[Stillinger-Weber (force field)] 4H-zinc(II) sulfide, biaxial ε∥ = -0.8%, (0001) plane: volume = 19.6 Å³ per atom [experiment: unstrained ZnS (4-layer polytype, P63mc): volume 19.81 Å³/atom (diffraction)]
[DFT-LDA] trigonal TaAl5 [P-3m1]: density of states within about 0.4 eV of the Fermi level = 0.455 states/eV per atom
[DFT (PBEsol)] trigonal GeSi3O8 [P312], P312 ordered phase, 38% dissimilar pairs: energy relative to the P3 order = -0.548 meV/atom
[DFT (PBEsol)] CsCdI2Br [Pmmm], +1.2% uniaxial strain along [010] (remark: without LO-TO splitting): highest zone-center phonon frequency = 145 cm⁻¹
[DFT (PBEsol)] HfTiSe4 [P21/m] (remark: without LO-TO splitting): highest zone-center phonon frequency = 270 cm⁻¹
[HSE06 hybrid DFT] trigonal InAl2P3 [P3m1], +3.6% shear, axes [0001] and [1-100]: calculated band gap = 1.90 eV
[DFT (PBEsol)] Nb3S4Se2, two-dimensional crystal: mean distance to the nearest neighbour = 2.479 Å, height between the outermost atoms = 3.308 Å, lattice constant a = 3.343 Å, lattice constant b = 17.36 Å, mean distance from the Nb site to its 6 nearest neighbours = 2.503 Å
[optB88-vdW] cubic MgPtAgGa [F-43m], at p = 4 GPa: density of states within about 0.2 eV of the Fermi level = 0.320 states/eV per atom, mean Fermi velocity = 10.12 10⁵ m/s
[DFT (PBE)] tetragonal YNbO4 (yttrium niobate) [P-4m2], at p = 8 GPa: volume = 11.2 Å³ per atom [experiment: YNbO4 (C2/c) at ambient pressure: volume 12.22 Å³/atom (diffraction)]
[MS2] HfZrTi2O8 [Cmm2], -1% uniaxial strain along [100] (remark: doubtful: the result may have an error that comes from the set-up or the analysis): mean electron effective mass = 1.31 electron masses
[GFN1-xTB (tight binding)] orthorhombic CoNi4Si10 [Immm], +1% [001] uniaxial strain: energy relative to the unstrained cell = 0.266 meV/atom, uniaxial stress, positive in tension = 0.623 GPa
[DFT-LDA] hexagonal In6GeS [P-6m2], at p = 1.5 GPa: calculated band gap = 0.00 eV
[optB88-vdW] tetragonal Fe2IrNi5 [I4/mmm], at p = 4 GPa: calculated band gap = 0.00 eV
[r2SCAN+D4] rock-salt lutetium monoselenide: calculated band gap = 0.00 eV
[SevenNet-l3i5 (machine-learned potential)] monoclinic In3Ag5O4 [Pm]: lowest optical phonon at the zone centre (negative if imaginary) = -41.04 cm⁻¹
[DFT (PBE)] wurtzite magnesium telluride, initial structure: wurtzite: lowest optical phonon at the zone centre (negative if imaginary) = 39.29 cm⁻¹, mean electronic relative permittivity = 5.481
[DFT-LDA] Tl2As2SnS6 [P-3], +1.2% biaxial strain in the (0001) plane: mean electron effective mass = 0.45 electron masses
[MACE-MPA-0+D3(BJ) (machine-learned potential)] ZrSiO4 [F-43m]: volume = 24.0 Å³ per atom [experiment: ZrSiO4 (I41/amd): volume 10.94 Å³/atom (diffraction)]
[PBE+D3(BJ)] Janus SnSSe [P3m1], biaxial ε∥ = +1.2%, (0001) plane: volume = 24.3 Å³ per atom
[rev-vdW-DF2] monoclinic Pd2TeSe3 [Pc], biaxial ε∥ = -4.5%, (001) plane: lattice constant a = 6.086 Å, lattice constant b = 6.030 Å, density = 7.346 g/cm³, mean distance to the nearest neighbour = 2.503 Å, shortest distance from Te to its first shell of neighbours = 2.619 Å, strain normal to the (001) plane = 11.54 %
[DFT (PBE)] trigonal ScGaAlN3 [P3m1]: formation energy = -1.00 eV per atom
[DFT (PBEsol)] wurtzite ZnTe [P63mc]: shear modulus (Hill average) = 23.98 GPa, Young's modulus (Hill average) = 62.19 GPa, elastic constant C11 = 85.33 GPa, elastic constant C12 = 37.86 GPa, elastic constant C13 = 27.73 GPa [experiment: ZnTe (F-43m): shear modulus 23 GPa (polycrystal, 298 K), Young's modulus 61.3 GPa (bulk sample, nanoindentation)]
[DFT (PBEsol)] monoclinic Sc2Te3 (scandium(III) telluride) [C2/c], (001) plane strained biaxially by +3%, remaining dimensions unchanged: mean distance to the nearest neighbour = 2.938 Å, shortest distance from Sc to its first shell of neighbours = 2.934 Å, longest distance from Sc to its first shell of neighbours = 3.062 Å
[B3LYP] InGa3TeSe3 [P3m1], +2% uniaxial strain along [11-20] (remark: doubtful: the step to a band edge, which was taken from another method's bands, may not hold here): calculated smallest direct gap = 0.806 eV
[DFT-LDA] Mn6SiSnC2 [P4/mmm], on the lattice of Mn6GaSnC2: density of states within about 0.2 eV of the Fermi level = 0.730 states/eV per atom, spin polarisation near the Fermi level = -33.69 %, largest spin moment on one atom = 0.945 μB
[SevenNet-l3i5 (machine-learned potential)] orthorhombic Ti2YAl3O9 [Cmmm]: formation energy = -2.59 eV per atom
[r2SCAN meta-GGA] tetragonal Zr2Ge2SeO [P4mm]: volume = 17.2 Å³ per atom
[PET-OMat-S (machine-learned potential)] ScGe3B3 [R3m]: formation energy = 0.37 eV per atom
[DFT (PBEsol)] half-Heusler titanium cobalt antimonide [F-43m], -2.4% [110] uniaxial strain: energy relative to the unstrained cell = 6.060 meV/atom, uniaxial stress, positive in tension = -4.904 GPa
[optB88-vdW] trigonal RuCo2Si6 [P-3m1], biaxial ε∥ = +2%, (11-20) plane: density of states within about 0.2 eV of the Fermi level = 0.387 states/eV per atom
[GFN1-xTB (tight binding)] rhombohedral GeSi7 [R3m], biaxial ε∥ = -0.75%, (0001) plane: hole mass (harmonic mean over directions) = 0.289 m_e, energy relative to the unstrained cell = 1.402 meV/atom, mean in-plane stress, positive in tension = -1.366 GPa
[PET-OMat-S (machine-learned potential)] Hg2STe [P3m1], -0.5% biaxial strain in the (0001) plane (remark: without LO-TO splitting): highest zone-center phonon frequency = 226 cm⁻¹